We ran r2SCAN on TiNb₄ (C2/m) (+1.6% uniaxial strain along [100], other dimensions held) and found that its density of states within about 0.2 eV of the Fermi level is 1.339 states/eV per atom, its energy relative to the unstrained cell is 2.999 meV/atom and its uniaxial stress, positive in tension is 3.474 GPa. We ran r2SCAN on Cd₂Zr₃O₈ (C2/m) (+0.5% biaxial strain in the (010) plane) and found that its mean electron mass is 0.49 m_e. When YFeB (P4/nmm) (at 4 GPa) is calculated with r2SCAN+SOC, the density of states within about 0.2 eV of the Fermi level is 0.736 states/eV per atom, the largest spin moment on one atom is 1.375 μB and the largest orbital moment on one atom, in size is 0.027 μB. We ran rev-vdW-DF2 on SnSeS (P3m1) and found that its calculated band gap is 0.34 eV. Experiment gives SnSeS (alloy, P-3m1) a band gap of 1.59 eV (nanostructure, diffuse reflectance).